{"compound": "Hf5 Hg3 Re3", "space_group": "P4/nmm, tetragonal", "method": "DFT (r2SCAN)", "net moment [μB per atom]": 0.00}
{"compound": "O4 V1 W1", "space_group": "Pbcn, orthorhombic", "method": "DFT (r2SCAN)", "volume [Å³ per atom]": 10.5}
{"compound": "Ca3 O4 Zn1", "space_group": "I4̄3m, cubic", "system": "compare: mixture", "method": "LDA against the same mixture relaxed again", "energy in LDA above the mixture of its competing phases [meV per atom]": 68}
{"compound": "S1 Se4", "space_group": "P3₂21, trigonal", "method": "DFT (r2SCAN)", "volume [Å³ per atom]": 28.9}
{"compound": "Cl4 Cs2 Ge1 (110)", "space_group": "Fmm2, orthorhombic", "method": "r2SCAN+rVV10", "surface energy [J/m²]": 0.20}
{"compound": "C2 Mg1 N3 Ti4", "space_group": "R3̄m, rhombohedral", "method": "DFT (r2SCAN)", "shear modulus [GPa]": 193, "Young's modulus [GPa]": 460}
{"compound": "Tl11AuPa4F32", "space_group": "P1", "system": "(01-1) surface", "method": "DFT (r2SCAN)", "surface energy [J/m²]": 0.18}
{"compound": "Al4 Cd3 Se15 Zn7", "space_group": "Cm, monoclinic", "method": "hybrid DFT (HSE06)", "theoretical least direct gap [eV]": 2.60}
{"compound": "BiInO3", "space_group": "Pnma", "lab value": "volume = 13.99 Å³/atom (diffraction)", "method": "DFT (r2SCAN)", "volume [Å³ per atom]": 14.6}
{"compound": "B8 Cr3 Ni1 O24 Ru4", "space_group": "P1, triclinic", "method": "DFT (r2SCAN)", "volume [Å³ per atom]": 8.9}
{"compound": "Ba7 Bi3 K1 Se3", "space_group": "R3, rhombohedral", "method": "r2SCANh", "theoretical least direct gap [eV]": 1.72, "theoretical band gap with spin-orbit coupling [eV]": 1.31, "density [g/cm³]": 5.60, "energy above competing phases [meV/atom]": 64}
{"compound": "Bi1 Na2 Sb1 Se4", "space_group": "Imma, orthorhombic", "method": "r2SCAN+rVV10", "density [g/cm³]": 5.58, "energy above competing phases [meV/atom]": 15, "cohesive energy [eV/atom]": 3.09}